First-principles data

At the PET-MAD-S 1.6 (machine-learned potential) level, TaHf2C3 (Immm, No. 71) shows an isotropic shear modulus μ (Hill approximation) of 162.8 GPa, an isotropic Young's modulus in the Voigt–Reuss–Hill (VRH) scheme of 396.7 GPa, a Poisson's ratio (Voigt–Reuss–Hill average) of 0.219, a v_L (polycrystal) of 5.832 km/s, an aggregate shear-wave velocity V_S of 3.499 km/s and a Debye temperature from elastic constants of 504.1 K.

At the PET-MAD-S 1.6 (machine-learned potential) level, NbWMoSi6 (Fmm2, No. 42) ((001)-plane biaxial strain: -0.8%) shows an energy relative to the unstrained structure of 2.645 meV atom⁻¹ and a mean biaxial stress (tension positive) of -3.985 GPa.

According to PET-MAD-S 1.6+D3(BJ) (machine-learned potential), ordered Hf0.5Zr0.5I4 (P2, No. 3) has an enthalpy of formation of -1.4 eV/atom.

According to PBEsol, ScLaBiFeO6 (R3, No. 146) ((0001)-plane biaxial strain: +1.6%) has a largest local magnetic moment (spin contribution) of 3.931 μB, an energy relative to the unstrained structure of 5.756 meV atom⁻¹ and a mean biaxial stress (tension positive) of 4.654 GPa.

According to TPSS, antimony (Cmmm, No. 65) has a cell volume per atom of 30 A^3/atom. In the lab, Sb (R-3m) shows a volume of 29.99 Å³/atom (78 K, diffraction).

At the r2SCAN level, hexagonal-diamond germanium (P6_3/mmc, No. 194) (shear strain of +3% between the [1-100] and [0001] directions) shows an energy relative to the unstrained structure of 2.865 meV atom⁻¹ and a shearing stress of 1.334 GPa.

At the r2SCAN level, Nb4NiSi (P4/mcc) shows a DOS near E_F (about ±0.4 eV) of 0.818 states/eV per atom.

At the MACE-MPA-0 (machine-learned potential) level, RuNiGe2 (P21) shows a lowest optical-branch frequency at the BZ center (negative for an imaginary mode) of 98.54 cm⁻¹.

At the PET-OMat-S (machine-learned potential) level, HfSn3S8 (I-42m) shows an enthalpy of formation of -0.5 eV/atom.

According to r2SCAN, cubic perovskite cesium magnesium fluoride (+3% strain along [111], no Poisson relaxation) has an orientationally averaged effective hole mass (harmonic average) of 1.347 mₑ.

According to PBEsol, Ga2AlNP2 (Imm2) has a cell volume per atom of 17 A^3/atom.

According to PBE, La3Ni8Sn4 (P6_3mc, No. 186) has an enthalpy of formation of -0.5 eV/atom.

According to rSCAN, TiNbN2 (Pmm2, No. 25) has a DOS near E_F (about ±0.2 eV) of 0.592 states/eV per atom and a mean carrier speed at the Fermi energy of 2.858 10⁵ m/s.

At the r2SCAN level, ThHf2O6 (P-31m, No. 162) (remark: doubtful: two programs disagree under PBEsol) shows an enthalpy of formation of -3.8 eV/atom.

According to PBEsol, Ti3Pd3GeSi2 (P-62m, No. 189) ((0001)-plane biaxial strain: -2.4%) has a calculated energy gap of 0.0 eV.

At the r2SCAN level, RuCo (R-3m, No. 166) (remark: doubtful: it includes the strain energy of another functional's geometry) shows an enthalpy of formation of 0.2 eV/atom.